First-principles data

| formula | space group | case | theory | volume [Å³ per atom] | experimental value |
|---|---|---|---|---|---|
| TiNi$_4$SiO$_8$ | F-43m | under uniaxial strain of +1.6% in the [001] direction | SevenNet-l3i5 (machine-learned potential) | 10.2 | - |
| Al$_2$O$_3$ (alumina) | R-3 | under biaxial strain of -3% in the (0001) plane | SevenNet-0 (machine-learned potential) | 8.7 | unstrained Al2O3 (R-3c): volume 8.47 Å³/atom (diffraction) |
| HfCr2N3 | I4/mmm | - | MACE-MPA-0 (machine-learned potential) | 10.1 | - |
| Mg2SiO4 | P-3m1 | - | LDA | 10.1 | Mg2SiO4 (Pnma): volume 10.33 Å³/atom (298 K, diffraction) |
| AlFeLa$_2$O$_6$ | R-3 | under biaxial strain of -1% in the (0001) plane | MACE-MPA-0 (machine-learned potential) | 11.7 | - |
| WNbCN | P3m1 | under biaxial strain of +1.2% in the (0001) plane | PET-OMAD-S (machine-learned potential) | 10.8 | - |
| Bi2RuAlO6 | R-3 | - | PBEsol | 11.5 | - |
| stannite Cu2CdSnSe4 | I-42m | - | PBE+D3(BJ) | 24.6 | volume 24.26 Å³/atom (diffraction) |
| Al$_3$Ga$_3$As$_2$Sb$_4$ | Cm | under biaxial strain of -2.4% in the (100) plane | PBEsol | 25.9 | - |
| Ni$_3$Al (trinickel aluminide) | Fm-3m | pressurized to 3 GPa | EAM (force field) | 10.5 | - |
| ordered Ga$_{0.4}$Al$_{0.6}$P | I-4m2 | - | GFN1-xTB (tight binding) | 21.8 | - |
| MnCoNi6 | C2/m | +1% biaxial strain in the (001) plane | MACE-MPA-0 (machine-learned potential) | 11.3 | - |
| hcp Li | P63/mmc | - | PBE | 20.1 | volume 21.34 Å³/atom (78 K, diffraction) |
| MnBaSb$_2$ | I4/mmm | - | PBEsol | 28.8 | volume 31.22 Å³/atom (diffraction) |
| YGdTe$_2$ | P-6m2 | under biaxial strain of -1.2% in the (11-20) plane | PBEsol | 28.4 | - |
| Sc$_2$Ge$_2$Te$_5$ | P-3m1 | - | LDA | 27.1 | - |
| Si$_4$GeCSn$_2$ | Cm | under biaxial strain of +0.75% in the (001) plane | TPSS | 21.4 | - |
| wurtzite CdSe | P63mc | +1% uniaxial strain along [0001] | PBE | 30.2 | unstrained CdSe (P63mc): volume 28.05 Å³/atom (diffraction) |
| SnSi$_2$O$_6$ | C222 | - | LDA | 15.7 | - |
| ScSbSe2Te | R3m | - | PET-OMAD-S+D3(BJ) (machine-learned potential) | 25.0 | - |
| SrBaTi2O6 | P4/mmm | +1% biaxial strain in the (001) plane | PET-OMat-S (machine-learned potential) | 12.9 | - |
| SiWO5 | I4mm | at 10 GPa | PET-OMat-S (machine-learned potential) | 14.3 | - |
| WLaMgKO$_6$ | F-43m | - | PET-OMAD-S+D3(BJ) (machine-learned potential) | 12.2 | - |
| NbHf$_2$TiO$_8$ | Pmmm | under biaxial strain of +1.2% in the (100) plane | SevenNet-0 (machine-learned potential) | 12.3 | - |
| CrSmBa$_3$Te$_6$ | R-3c | - | PBE | 35.7 | - |
| marcasite-type RuP2 | Pnnm | +2% uniaxial strain along [100] | r2SCAN | 14.7 | unstrained RuP2 (Pnnm): volume 14.42 Å³/atom (diffraction) |
| PbSnP2 | R3m | +4.5% biaxial strain in the (0001) plane | r²SCAN+D3(BJ) | 32.8 | - |
| ordered Hf$_{0.5}$Zr$_{0.5}$WMo | Imm2 | pressurized to 6 GPa | r2SCAN | 17.8 | - |
| AlGaInSb$_3$ | P3m1 | - | MACE-MPA-0 (machine-learned potential) | 31.9 | - |
| Mo$_2$WNbSe$_8$ | P3m1 | under biaxial strain of -2% in the (0001) plane | PBE+D3(BJ) | 19.5 | - |
| wurtzite ZnSe | P63mc | - | r2SCAN | 22.6 | volume 22.39 Å³/atom (diffraction) |
| InIrTh | P-62m | - | r2SCAN | 22.7 | - |